According to r2SCAN meta-GGA, InGaN2 (space group Amm2) has a unit cell dimension a of 3.342 angstrom, a lattice constant b of 13.47 angstrom and a unit cell dimension c of 9.483 angstrom.
At the r2SCAN meta-GGA level, In at the Zn position in BaAuZn2Si (space group #107) (1 in 10) shows a unit cell dimension a of 4.440 angstrom, a unit cell dimension c of 11.06 angstrom, a doped-site bond distance d_avg, averaged over the 4 nearest neighbours of 2.741 angstrom and a ΔV_atom/V_atom of 1.855 %.
At the r2SCAN meta-GGA level, Rh2Sn (space group Pnma) shows a unit cell dimension a of 5.547 angstrom, a lattice constant b of 4.224 angstrom, a unit cell dimension c of 8.051 angstrom, a D_calc of 11.43 g/cc, an average nearest-neighbour interatomic distance of 2.655 angstrom and a mean Rh–neighbor distance (13 nearest neighbors) of 2.869 angstrom. Experiment gives it a = 5.52, b = 4.221, c = 8.209 Å (diffraction, on the paper's own axes).
According to r2SCAN meta-GGA, Al at the Ni position in CaNi4Ga8 (space group #12) (1 in 8) has a unit cell dimension a of 9.988 angstrom, a lattice constant b of 8.604 angstrom, a unit cell dimension c of 5.132 angstrom, a doped-site bond distance d_avg, averaged over the 10 nearest neighbours of 2.625 angstrom and a ΔV_atom/V_atom of 2.529 %.
According to DFT (PBEsol), Ti at the Mn position in Mn2AlB2 (space group #127) (1 in 12) has a unit cell dimension a of 5.565 angstrom, a unit cell dimension c of 2.841 angstrom, a doped-site bond distance d_avg, averaged over the 6 nearest neighbours of 2.220 angstrom and a ΔV_atom/V_atom of 2.027 %.
According to r2SCAN meta-GGA, CsLiHgSe2 (space group #67) has a unit cell dimension a of 6.399 angstrom, a lattice constant b of 14.95 angstrom and a unit cell dimension c of 6.443 angstrom.
At the r2SCAN meta-GGA level, Ba2SrHf2O7 (space group #139) shows a unit cell dimension a of 4.145 angstrom and a unit cell dimension c of 21.68 angstrom.
At the DFT (PBEsol) level, VNbO4 (space group Cmm2) shows a unit cell dimension a of 6.569 angstrom, a lattice constant b of 6.660 angstrom, a unit cell dimension c of 2.952 angstrom, a D_calc of 5.344 g/cc, an average nearest-neighbour interatomic distance of 1.951 angstrom and a separation of the closest pair of atoms of 1.932 angstrom.
According to r2SCAN meta-GGA, Zr3ZnN (space group Cmcm) has a unit cell dimension a of 3.353 angstrom, a lattice constant b of 11.48 angstrom, a unit cell dimension c of 8.886 angstrom, a D_calc of 6.857 g/cc, an average nearest-neighbour interatomic distance of 2.373 angstrom and a separation of the closest pair of atoms of 2.259 angstrom.
At the r2SCAN meta-GGA level, CoNi2Zn (space group #123) shows a unit cell dimension a of 2.535 angstrom, a unit cell dimension c of 6.929 angstrom, a D_calc of 9.015 g/cc, an average nearest-neighbour interatomic distance of 2.472 angstrom and a separation of the closest pair of atoms of 2.451 angstrom.
At the r2SCAN meta-GGA level, Ba3CaSn2O9 (space group #164) shows a unit cell dimension a of 5.964 angstrom and a unit cell dimension c of 7.407 angstrom.
At the r2SCAN meta-GGA level, Ir2Ni (space group #139) shows a unit cell dimension a of 2.697 angstrom, a unit cell dimension c of 10.81 angstrom, a D_calc of 18.71 g/cc, an average nearest-neighbour interatomic distance of 2.595 angstrom and a separation of the closest pair of atoms of 2.595 angstrom.
At the r2SCAN meta-GGA level, Sn at the Si position in Nb3Si2 (space group #127) (1 in 12) shows a unit cell dimension a of 6.782 angstrom, a unit cell dimension c of 3.525 angstrom, a doped-site bond distance d_avg, averaged over the 9 nearest neighbours of 2.754 angstrom and a ΔV_atom/V_atom of 2.092 %.
At the r2SCAN meta-GGA level, Na at the Cs position (10-fold site) in Cs3MnI5 (space group #140) (1 in 12) shows a unit cell dimension a of 10.38 angstrom, a unit cell dimension c of 16.32 angstrom, a doped-site bond distance d_avg, averaged over the 10 nearest neighbours of 4.134 angstrom and a ΔV_atom/V_atom of 0.042 %.
According to DFT (PBEsol), Sb at the S position in UPS (space group #129) (6.25% Sb) has a unit cell dimension a of 3.741 angstrom, a unit cell dimension c of 7.760 angstrom, a doped-site bond distance d_avg, averaged over the 5 nearest neighbours of 2.896 angstrom and a ΔV_atom/V_atom of 1.418 %.
According to r2SCAN meta-GGA, Zn at the Mg position in AlB2-type MgB2 (space group #191) (1 in 24) has a unit cell dimension a of 3.069 angstrom, a unit cell dimension c of 3.499 angstrom, a doped-site bond distance d_avg, averaged over the 12 nearest neighbours of 2.488 angstrom and a ΔV_atom/V_atom of -0.268 %.